Calculated properties

With r²SCAN, we obtain for a random solid solution of Pd₂Ge₀.₇₆₂As₀.₂₃₈ (#189) a mixing energy of -11.6 meV/atom, an interaction parameter of -0.192 eV per shared site, a density of 10.47 g/cm³ and a volume above Vegard's law of -0.4 %.

With r²SCAN, we obtain for the (11-2) surface plane of monoclinic Pr(SO₄)Cl (#14) (O-terminated, with O beneath) (remark: 4f levels left out) a filled surface states above valence top of 0.30 eV and a tensile surface stress averaged over directions of 1.2 N/m.

Calculations on the (001) surface of MgPd3Al2 (P4/mmm) (ending in half a plane of Mg over Pd) with r²SCAN yield an outer atoms move out from slab middle (Mg) of -0.26 Å.

With r2SCAN with HSE06 band edges, we obtain for the Cu vacancy (V_Cu) in monoclinic Cu₂HgSiTeS₃ (#8) (in the growth that favours it most) (remark: further charges may be stable) a formation energy with Fermi level at valence band top (charge -1) of 0.89 eV.

With HSE, we obtain for the (10-1) surface plane of triclinic Nb₂Se₉ (#2) (Se-terminated, with Se and Se beneath, from the bulk band edges) an electron affinity of 3.7 eV.

Calculations on ilmenite-type magnesium metagermanate (#148) with r²SCAN yield a volume of 10 Å³/atom. As measured, it has a volume of 9.67 Å³/atom (diffraction).

Calculations on Cr on Ca's site in Sr4CaO5 (I4/m) with r2SCAN with HSE06 band edges (remark: further charges may be stable) yield a zero phonon line (electron capture at charge +2) of 3.17 eV, a relaxation energy (electron capture at charge +2) of 1.50 eV, a mean phonon energy (electron capture at charge +2) of 65 meV, a lower bound on the Huang Rhys factor (electron capture at charge +2) of 23.1, a classical barrier to nonradiative capture (electron capture at charge +2) of 0.46 eV and an emission peak if radiative (electron capture at charge +2) of 1.67 eV.

Calculations on the Mg self-interstitial (Mgᵢ) in gamma-magnesium orthogermanate with HSE (remark: further charges may be stable) yield a transition level above valence band (+2/0) of 3.95 eV and a transition level below conduction band (+2/0) of 1.27 eV.

With r²SCAN, we obtain for the (100) surface of Ca4AsNSe (I4mm) (ending in Ca4AsNSe over Ca4AsNSe, from the bulk band edges) an electron affinity of 2.1 eV.

Calculations on the (001) surface plane of orthorhombic MnFeAl₂ (#47) (terminated by half a plane of Mn, with Al beneath) with r²SCAN yield a work function of 3.8 eV.

With HSE, we obtain for a Eu-on-Ca substitution (Eu_Ca) in rhombohedral Ca₂LaNbO₆ (#146) (site 3a at 0 0 0) a transition level above valence band (+1/0) of 3.63 eV and a transition level below conduction band (+1/0) of 1.70 eV.

With r2SCAN+rVV10, we obtain for monoclinic TiNb₂S₆ (#12) an exfoliation energy of 23.8 meV/Å², an exfoliation energy of 79 meV/atom, a layer states at Fermi level of 0.47 per eV per atom, a layer work function of 5.55 eV and a layer thickness between outermost nuclei of 3.06 Å.